Simulation summary

formula, symmetry, case, method, remark, result, experiment
calcium magnesium orthosilicate olivine, -, -, r²SCAN0, -, calculated E_g (direct) 7.75 eV, -
cubic iron disulfide, -, -, OFR2, -, enthalpy of formation -0.62 eV/atom, "formation enthalpy -178.2 kJ/mol (pyrite, 298.15 K)"
Mg2EuSb2, #164, -, PBEsol, -, volume 28.3 Å³ per atom, volume 29.49 Å³/atom (diffraction)
NiTa2O6, P42/mnm, on the r2SCAN+U structure, G0W0 from r²SCAN+U with spin-orbit coupling, -, calculated E_g 4.41 eV, -
delafossite silver gallium oxide, #166, -, MS2, -, unit cell dimension a 2.983 Å; unit cell dimension c 18.619 Å, "a = 2.989, c = 18.534 Å (3-layer polytype, powder)"
Y-124 (Y-124), -, -, PBE0, -, unit cell dimension a 3.843 Å; b-axis length 27.441 Å; unit cell dimension c 3.864 Å, "a = 3.868, b = 27.15, c = 3.834 Å (11 K, diffraction, on the paper's own axes)"
lanthanum oxysulfate, #15, -, rVV10, -, enthalpy of formation -2.87 eV/atom, -
szomolnokite (FeSO4·H2O), #15, -, HSEsol, -, calculated E_g (direct) 4.12 eV, -
CuAs2O4, P42/mbc, -, vdW-DF-cx, -, volume 14.8 Å³ per atom, volume 14.69 Å³/atom (diffraction)
anduoite (ruthenium diarsenide), -, -, r2SCAN, -, enthalpy of formation -0.45 eV/atom, -
Heusler GaTiNi2, #225, -, rVV10, -, spin contribution to the Ni magnetic moment 0.00 Bohr magnetons; spin contribution to the Ti magnetic moment 0.00 Bohr magnetons, -
zinc-blende indium phosphide, #216, -, LAK, without LO-TO splitting, highest optical phonon frequency at Γ 291 cm^-1, "highest zone-centre phonon 304 cm⁻¹ (at room temperature, by Raman scattering, on a single crystal)"